Computed values

## SrAl2Ge2 in I4/mmm
r²SCAN results
volume: 22.4 A^3/atom

## CoRu in Pmma, (111) surface
RPBE results
work function: 4.71 eV

## TiCu2BaS4 (010) in Ama2
HSE06, as a correction to r2SCAN+rVV10 results
IP_HSE06: 4.87 eV
HSE06 electron affinity of the most stable surface: 2.50 eV

## Ta2ZrHfLa2O12 in Pc
r²SCAN results
calculated E_gap: 4.51 eV

## Nb2HfC3 in P-3m1, dilute solid solution of copper
r²SCAN results
dissolution energy of copper: 2.52 eV
Cu solution enthalpy at saturation: 2.52 eV
ΔV per Cu atom: 8.6 Å3
change in heat of solution ΔH_sol on going from the elemental reference to saturation: 0.00 eV

## tetragonal LaVO4 in I41/amd, (100) surface
r²SCAN results
specific surface energy: 0.52 J/m^2

## RaSr2(O2)3 in P-1
HSE06 results
calculated Eg^dir: 4.57 eV
calculated Eg (with SOC): 4.56 eV

## AgPN2 (101) in I-42d
r²SCAN results
remark: may be polar
specific surface energy: 1.56 J/m^2

## Rb4KAu2Br3 in P4/mmm
r2SCAN+rVV10 results
calculated E_gap: 0.87 eV

## LiNbO3-type GaFeO3 in R3c
r2SCAN+U+rVV10 results
net magnetic moment μ: 0.00 μB per atom
measured: GaFeO3 (orthorhombic Pc2_1n, Pna21): saturation moment per atom 0.09 μB (ceramic, 5 K, vibrating sample magnetometry)

## Ca2HfTiO6 in P21/m
DD-r2SCANH with spin-orbit coupling results
calculated E_gap: 5.19 eV

## Ga9Sb2IO20F4 (010) in C2/m
r2SCAN+rVV10 results
ionization potential (semilocal DFT): 8.30 eV
semi-local DFT electron affinity (EA): 6.90 eV

## Mo3CuCsO10 (101) in Pnma
r2SCAN+U results
H2O adsorption energy (ΔE_ads) at a cationic metal or metalloid center: -0.91 eV
CO adsorption energy (ΔE_ads) at a cationic metal or metalloid center: -1.31 eV
adsorption energy difference (CO minus H2O) at a metal or metalloid cation site: -0.40 eV

## ZrThO4 (110) in C2/c
r²SCAN results
specific surface energy: 1.31 J/m^2

## Bi3SnTi6Cs in C2/m
r2SCAN+rVV10 results
E_form: -0.38 eV per atom

## Ta2Ti2Ba3O12 in Pn-3m
HSE06 results
calculated Eg^dir: 3.39 eV
mass density: 6.97 g/cm3
decomposition energy (negative if stable): 57 meV/atom

## Ni3O8 in R-3
r²SCAN results
site magnetic moment (max.): 1.39 μ_B
saturation magnetisation μ_0M_s: 0.13 T
absolute value of the spin polarization at EF: 38 %
lowest energy among non-FM spin configurations, referenced to FM: -20 meV per magnetic atom

## Be2MgF6 in Ibam
HSE06 results
net magnetic moment μ: 0.00 μB per atom

## Cd3Al7B12 in P-6m2
r²SCAN results
net magnetic moment μ: 0.00 μB per atom

## NiZnAs in F-43m
r2SCAN+rVV10 results
K0: 120 GPa

## CaY3ZnInSe8 in Pmn21
the study of doping limits (r2SCAN+rVV10, against HSE06's band edges) results
p-type doping limit above the VBM: 1.15 eV
upper limit of the Fermi level under n-type doping, measured down from the CBM: 0.97 eV
doping limit (lesser of n-type and p-type): 0.97 eV

## Be3CaSrO5 in P3
r2SCAN+rVV10 results
net magnetic moment μ: 0.00 μB per atom

## SnCrF7 in Imma
r²SCAN results
G-modulus: 22 GPa
modulus of elasticity: 54 GPa

## Sc6UC6 in P1
r²SCAN results
mass density: 5.15 g/cm3
decomposition energy (negative if stable): 34 meV/atom
atomization energy per atom: 6.37 eV per atom

## RbCa2Mo2O8(OH)·H2O in Cc
HSE06 results
E_form: -2.13 eV per atom

## Ga7CuGd8O24 in P21/c
r²SCAN results
E_form: -2.84 eV per atom

## TlLiNaRbF6 in P21
r²SCAN results
mass density: 5.08 g/cm3
decomposition energy (negative if stable): 53 meV/atom
atomization energy per atom: 3.71 eV per atom

## In2HgSe4 in I-42m
HSE06 results
calculated Eg^dir: 1.35 eV
calculated Eg (with SOC): 1.22 eV
measured: In2HgSe4 (I-4): band gap 1.45 eV; In2HgSe4 (I-4): band gap 1.58 eV (experimental column of Table 2)

## Ga4Mn3 in C2/m
r²SCAN results
E_form: -0.15 eV per atom

## Sc5HfN5 in C2/m, (201) surface
r2SCAN+rVV10 results
specific surface energy: 2.00 J/m^2

## Ba4Sr5Mn8GeO27 in R-3m
r²SCAN results
E_form: -2.56 eV per atom

## Al4Cu3SbSe6 in R3
r²SCAN results
net magnetic moment μ: 0.00 μB per atom